DFT results

InAs (indium monoarsenide) [P42/mnm] was studied in r²SCAN+rVV10, where its volume per atom equals 30 Å^3/atom. When InAs (F-43m) is measured, the volume is 27.79 Å³/atom (diffraction).